With MACE-MPA-0+D3(BJ) (machine-learned potential), we obtain for ordered Hf0.25Ti0.75NBr [Pm] a shear modulus (Hill average) of 17.76 GPa, a Young's modulus (Hill average) of 48.01 GPa, a highest zone-centre vibration of the computed cell of 649.3 cm⁻¹, an energy of mixing from TiNBr and HfNBr in the R-3m structure of 0.319 meV/atom and a Poisson's ratio (Hill average) of 0.352.
With PET-MAD-S 1.6 (machine-learned potential), we obtain for LaPt4Zn [P-6m2] a shear modulus (Hill average) of 53.67 GPa, a Young's modulus (Hill average) of 145.3 GPa, an elastic constant C11 of 243.3 GPa, an elastic constant C12 of 120.6 GPa, an elastic constant C13 of 114.9 GPa and an elastic constant C33 of 312.8 GPa.
Calculations on Ir7In [Fm-3m] with PBEsol yield a shear modulus (Hill average) of 180.6 GPa, a Young's modulus (Hill average) of 459.2 GPa, an elastic constant C11 of 516.6 GPa, an elastic constant C12 of 243.7 GPa, an elastic constant C44 of 217.9 GPa and a Poisson's ratio (Hill average) of 0.271.
With HSE06, we obtain for ZrAuIn [P-6m2] a shear modulus (Hill average) of 59.90 GPa, a Young's modulus (Hill average) of 154.3 GPa, an elastic constant C11 of 228.3 GPa, an elastic constant C12 of 103.2 GPa, an elastic constant C13 of 64.28 GPa and an elastic constant C33 of 187.6 GPa.
Calculations on ordered La2S2Te0.5Se0.5 [C2/m] with PET-OMAD-S (machine-learned potential) yield a shear modulus (Hill average) of 12.16 GPa, a Young's modulus (Hill average) of 33.12 GPa, a highest zone-centre vibration of the computed cell of 258.1 cm⁻¹, an energy of mixing from La2S2Te and La2S2Se in the Immm structure of 4.327 meV/atom, a Poisson's ratio (Hill average) of 0.362 and a longitudinal speed of sound in a polycrystal of 3.593 km/s.
With PET-MAD-S 1.6 (machine-learned potential), we obtain for CsLuTeSe [R3m] a shear modulus (Hill average) of 22.97 GPa, a Young's modulus (Hill average) of 56.30 GPa, an elastic constant C11 of 60.32 GPa, an elastic constant C12 of 17.78 GPa, an elastic constant C13 of 16.07 GPa and an elastic constant C33 of 91.76 GPa.
With SevenNet-l3i5 (machine-learned potential), we obtain for Mg3Ir2RuIn3 [P-62m] a shear modulus (Hill average) of 33.74 GPa, a Young's modulus (Hill average) of 92.01 GPa, an elastic constant C11 of 182.6 GPa, an elastic constant C12 of 103.3 GPa, an elastic constant C13 of 84.26 GPa and an elastic constant C33 of 129.1 GPa.
Calculations on Zn6Te5S [Cm] with PET-OMat-S+D3(BJ) (machine-learned potential) yield a shear modulus (Hill average) of 15.73 GPa, a Young's modulus (Hill average) of 39.37 GPa, a highest zone-centre vibration of the computed cell of 271.2 cm⁻¹, an energy of mixing from ZnTe and ZnS in the R-3m structure of 12.37 meV/atom and a Poisson's ratio (Hill average) of 0.252.
With PET-OMAD-S (machine-learned potential), we obtain for LuScBiTe [P1] a shear modulus (Hill average) of 23.27 GPa, a Young's modulus (Hill average) of 61.34 GPa, a highest zone-centre vibration of the computed cell of 196.1 cm⁻¹, a Poisson's ratio (Hill average) of 0.318, a longitudinal speed of sound in a polycrystal of 3.177 km/s and a transverse speed of sound in a polycrystal of 1.641 km/s.
Calculations on Fe2RuAl3 [P4/mmm] with SevenNet-l3i5 (machine-learned potential) yield a shear modulus (Hill average) of 92.71 GPa, a Young's modulus (Hill average) of 238.5 GPa, an elastic constant C11 of 273.8 GPa, an elastic constant C12 of 134.3 GPa, an elastic constant C13 of 134.9 GPa and an elastic constant C33 of 321.6 GPa.
Calculations on RhAgCu4 [F-43m] with PET-MAD-S 1.6 (machine-learned potential) yield a shear modulus (Hill average) of 59.97 GPa, a Young's modulus (Hill average) of 158.5 GPa, an elastic constant C11 of 206.1 GPa, an elastic constant C12 of 119.2 GPa, an elastic constant C44 of 74.43 GPa and a Poisson's ratio (Hill average) of 0.322.
Calculations on RbLiHgF6 [P312] with PET-MAD-S 1.6 (machine-learned potential) yield a shear modulus (Hill average) of 9.63 GPa, a Young's modulus (Hill average) of 25.82 GPa, an elastic constant C11 of 40.99 GPa, an elastic constant C12 of 22.98 GPa, an elastic constant C13 of 18.47 GPa and an elastic constant C33 of 41.43 GPa.
Calculations on Y4Cu4O4SSe3 [P4mm] with PET-OMAD-S (machine-learned potential) yield a shear modulus (Hill average) of 40.54 GPa, a Young's modulus (Hill average) of 105.4 GPa, an elastic constant C11 of 170.2 GPa, an elastic constant C12 of 69.34 GPa, an elastic constant C13 of 58.77 GPa and an elastic constant C33 of 104.8 GPa.
Calculations on ordered Ca2Pd2Zn0.5Hg0.5 [C2/m] with PET-OMat-S (machine-learned potential) yield a shear modulus (Hill average) of 23.75 GPa, a Young's modulus (Hill average) of 62.99 GPa, a Poisson's ratio (Hill average) of 0.326, a longitudinal speed of sound in a polycrystal of 3.829 km/s, a transverse speed of sound in a polycrystal of 1.947 km/s and an elastic Debye temperature of 229.8 K.
With PET-OMat-S (machine-learned potential), we obtain for Ti4AsInN2 [P-6m2] a shear modulus (Hill average) of 82.95 GPa, a Young's modulus (Hill average) of 209.4 GPa, an elastic constant C11 of 231.8 GPa, an elastic constant C12 of 83.06 GPa, an elastic constant C13 of 111.3 GPa and an elastic constant C33 of 254.1 GPa.
Calculations on ordered In0.5Al0.5P0.5As0.5 [P-4m2] with r2SCAN yield a shear modulus (Hill average) of 38.95 GPa, a Young's modulus (Hill average) of 99.18 GPa, an elastic constant C11 of 133.7 GPa, an elastic constant C12 of 30.31 GPa and an elastic constant C13 of 55.33 GPa.
With MACE-MPA-0 (machine-learned potential), we obtain for TaTiGe [P-62m] a shear modulus (Hill average) of 97.23 GPa, a Young's modulus (Hill average) of 250.2 GPa, an elastic constant C11 of 314.9 GPa, an elastic constant C12 of 140.2 GPa, an elastic constant C13 of 144.2 GPa and an elastic constant C33 of 274.4 GPa.
Calculations on Ba2Sr2O3 [Cmm2] with PBEsol yield a shear modulus (Hill average) of 11.81 GPa, a Young's modulus (Hill average) of 32.19 GPa, a highest zone-centre vibration of the computed cell of 348.2 cm⁻¹, an energy of mixing from Ba4O3 and Sr4O3 in the P-43m structure of 7.901 meV/atom, a Poisson's ratio (Hill average) of 0.362 and a longitudinal speed of sound in a polycrystal of 3.608 km/s.
With PET-MAD-S 1.6+D3(BJ) (machine-learned potential), we obtain for Sr2H4Se3S [Cm] a shear modulus (Hill average) of 7.48 GPa, a Young's modulus (Hill average) of 19.48 GPa, a highest zone-centre vibration of the computed cell of 2717 cm⁻¹, an energy of mixing from SrH2S2 and SrH2Se2 in the P-3m1 structure of 1.464 meV/atom and a Poisson's ratio (Hill average) of 0.303.
Calculations on ordered Hf0.5Ti0.5Ir3 [Fm-3m] with PET-MAD-S 1.6 (machine-learned potential) yield a shear modulus (Hill average) of 174.1 GPa, a Young's modulus (Hill average) of 425.5 GPa, a highest zone-centre vibration of the computed cell of 201.2 cm⁻¹, an energy of mixing from TiIr3 and HfIr3 in the Pm-3m structure of 21.42 meV/atom, a Poisson's ratio (Hill average) of 0.222 and a longitudinal speed of sound in a polycrystal of 5.024 km/s.
Calculations on CoSnSi [P21/m] with SevenNet-0 (machine-learned potential) yield a shear modulus (Hill average) of 26.37 GPa, a Young's modulus (Hill average) of 73.19 GPa, a Poisson's ratio (Hill average) of 0.388, a longitudinal speed of sound in a polycrystal of 4.499 km/s, a transverse speed of sound in a polycrystal of 1.927 km/s and an elastic Debye temperature of 257.1 K.
With MACE-MPA-0 (machine-learned potential), we obtain for Ba10InGa [I4/mmm] a shear modulus (Hill average) of 7.16 GPa, a Young's modulus (Hill average) of 18.16 GPa, a highest zone-centre vibration of the computed cell of 95.09 cm⁻¹, an energy of mixing from Ba5Ga and Ba5In in the P4/mmm structure of 3.711 meV/atom, a Poisson's ratio (Hill average) of 0.269 and a longitudinal speed of sound in a polycrystal of 2.379 km/s.
Calculations on AgGa7 [Fm-3m] with PET-OMat-S (machine-learned potential) yield a shear modulus (Hill average) of 5.79 GPa, a Young's modulus (Hill average) of 16.78 GPa, an elastic constant C11 of 59.27 GPa, an elastic constant C12 of 53.16 GPa, an elastic constant C44 of 8.86 GPa and a Poisson's ratio (Hill average) of 0.449.
In the lab, TiV (alloy, Im-3m) shows a Debye temperature of 262 K (calorimetric, low-temperature specific heat). Calculations on TiV [Pm-3m] with MACE-MPA-0 (machine-learned potential) (remark: not the ground state) yield a shear modulus (Hill average) of 15.37 GPa, a Young's modulus (Hill average) of 43.69 GPa, a Poisson's ratio (Hill average) of 0.422, a longitudinal speed of sound in a polycrystal of 4.493 km/s, a transverse speed of sound in a polycrystal of 1.653 km/s and an elastic Debye temperature of 228.7 K.